{"compound": "H₂LaRhRu", "space_group": "C2/c, monoclinic", "method": "r2SCAN", "cell volume per atom [Å³/atom]": 12.9}
{"compound": "LaNaO₄V(001) slab", "space_group": "P4/nmm, tetragonal", "method": "r2SCAN", "surface energy per unit area [J m-2]": 0.38}
{"compound": "CoO₃Th", "space_group": "Pnma, orthorhombic", "method": "r²SCAN+U", "shear modulus μ [GPa]": 63, "E-modulus [GPa]": 168}
{"compound": "PdGa5Al3O14", "space_group": "P1", "method": "r2SCAN", "cell volume per atom [Å³/atom]": 9.4}
{"compound": "Ga₃Ir₂MnRh₂(110) slab", "space_group": "F4̄3m, cubic", "method": "r2SCAN", "surface energy per unit area [J m-2]": 1.81}
{"compound": "AsBa₂", "space_group": "P3̄m1, trigonal", "method": "r²SCAN+rVV10", "E_form [eV/atom]": -1.07}
{"compound": "L10 PtZn", "space_group": "P4/mmm", "method": "PBEsol", "compression modulus [GPa]": 205}
{"compound": "BaClF₄H₆N₃Zn₃", "space_group": "P1, triclinic", "method": "HSE06", "cell volume per atom [Å³/atom]": 13.8}
{"compound": "Al₈CrO₄₈W₁₁", "space_group": "P2, monoclinic", "method": "r2SCAN", "cell volume per atom [Å³/atom]": 15.3}
{"compound": "Pd2In3Sn", "space_group": "Pn-3m", "method": "r2SCAN", "crystallographic density D_x [g/cm3]": 8.54, "formation energy ΔE_cp relative to the most competing phases [meV atom⁻¹]": 5, "energy of cohesion [eV/atom]": 3.56, "DOS(E_F) [per eV per atom]": 0.35}
{"compound": "Ge₂O₆Ti", "space_group": "C2/c, monoclinic", "method": "PBEsol", "computed band gap [eV]": 3.29}
{"compound": "Ag2MoO4", "space_group": "Fd-3m", "lab value": "optical gap = 3.38 eV (the highest of five samples, the lowest being 3.30 eV, at an unstated temperature, by diffuse reflectance, on a powder)", "method": "HSE06", "computed minimum direct energy gap [eV]": 3.60, "computed E_g^SOC [eV]": 3.51}
{"compound": "K6O(OH)4", "space_group": "P63mc", "method": "r2SCAN", "crystallographic density D_x [g/cm3]": 2.27, "energy of cohesion [eV/atom]": 3.23}
{"compound": "B₂Cd₁₅Mg₂O₃₂Si₆", "space_group": "P1̄, triclinic", "method": "r2SCAN", "E_form [eV/atom]": -2.05}
{"compound": "P₄PdSe₈Zr₈", "space_group": "R3̄m, rhombohedral", "method": "r2SCAN", "shear modulus μ [GPa]": 35, "E-modulus [GPa]": 91}
{"compound": "GeMn₂O₁₂Si₄", "space_group": "C2, monoclinic", "method": "r²SCAN+U+rVV10", "net magnetic moment μ [μ_B/atom]": 0.00}
{"compound": "As₂₃Ga₁₆SbSn₃Zn₅", "space_group": "P1, triclinic", "method": "r2SCAN", "crystallographic density D_x [g/cm3]": 5.34, "formation energy ΔE_cp relative to the most competing phases [meV atom⁻¹]": 63, "energy of cohesion [eV/atom]": 3.05, "DOS(E_F) [per eV per atom]": 0.19}
{"compound": "CeSb₂Sc", "space_group": "Fd3̄m, cubic", "method": "r2SCAN", "crystallographic density D_x [g/cm3]": 6.02, "formation energy ΔE_cp relative to the most competing phases [meV atom⁻¹]": 24, "energy of cohesion [eV/atom]": 4.52, "DOS(E_F) [per eV per atom]": 0.39}
{"compound": "PdTa", "space_group": "P4/nmm, tetragonal", "method": "r2SCAN", "compression modulus [GPa]": 221}
{"compound": "Ag31Pb2Cu16O4(PO4)15", "space_group": "P1", "method": "r²SCAN, without spin-orbit coupling, at 300 K", "electron effective mass for density of states calculations [m₀]": 3.56, "m*_DOS,h [m₀]": 5.20}
{"compound": "LiMg₂Pd(111) slab", "space_group": "Fm3̄m, cubic", "method": "r2SCAN", "surface energy per unit area [J m-2]": 0.95}
{"compound": "Bi₆Cl₆Cu₂I₂O₈Th", "space_group": "I4/mmm, tetragonal", "method": "HSE06+D3", "cell volume per atom [Å³/atom]": 18.6}
{"compound": "F₃H₂NZn₂(001) slab", "space_group": "Pmmn, orthorhombic", "method": "r2SCAN", "IP [eV]": 6.06}
{"compound": "AlB₆V₂", "space_group": "R3m, rhombohedral", "method": "r2SCAN", "crystallographic density D_x [g/cm3]": 4.30, "formation energy ΔE_cp relative to the most competing phases [meV atom⁻¹]": 82, "energy of cohesion [eV/atom]": 6.02, "DOS(E_F) [per eV per atom]": 0.47}
{"compound": "LaO₆SrTaZn(012) slab", "space_group": "P2₁, monoclinic", "method": "r2SCAN", "surface energy per unit area [J m-2]": 1.27}
{"compound": "C15 Fe₂Ti", "lab value": "Fe2Ti (P63/mmc): volume = 13.00 Å³/atom (diffraction)", "method": "r2SCAN", "cell volume per atom [Å³/atom]": 13.2}
{"compound": "beta-BFe", "lab value": "saturation moment per atom = 0.56 μB (extrapolated to 0 K)", "method": "r2SCAN", "net magnetic moment μ [μ_B/atom]": 0.00}
{"compound": "AsCo₂Sb₃", "space_group": "P2₁, monoclinic", "method": "r²SCAN+rVV10", "crystallographic density D_x [g/cm3]": 8.28, "formation energy ΔE_cp relative to the most competing phases [meV atom⁻¹]": 33, "energy of cohesion [eV/atom]": 3.73, "DOS(E_F) [per eV per atom]": 0.03}
{"compound": "GaNa₁₀P₆Ta", "space_group": "Pc, monoclinic", "system": "elements: metals", "method": "r2SCAN", "formation energy of the most stable exchange antisite pair [eV]": 0.10}
{"compound": "Si₂TcTi₂", "space_group": "P4/mbm, tetragonal", "method": "r2SCAN", "cell volume per atom [Å³/atom]": 14.4}
{"compound": "CoHf₂Te₂", "space_group": "C2/m, monoclinic", "method": "r²SCAN+rVV10", "maximum magnetic moment on an individual atom [μB]": 1.19, "J_s [T]": 0.00, "modulus of the electron spin polarization P(E_F) [%]": 0.00, "energy by which FM order is favored over the best competing order [meV per magnetic atom]": -17}
{"compound": "BiNaNiO₆W", "space_group": "Pc, monoclinic", "method": "r²SCANh", "cell volume per atom [Å³/atom]": 11.9}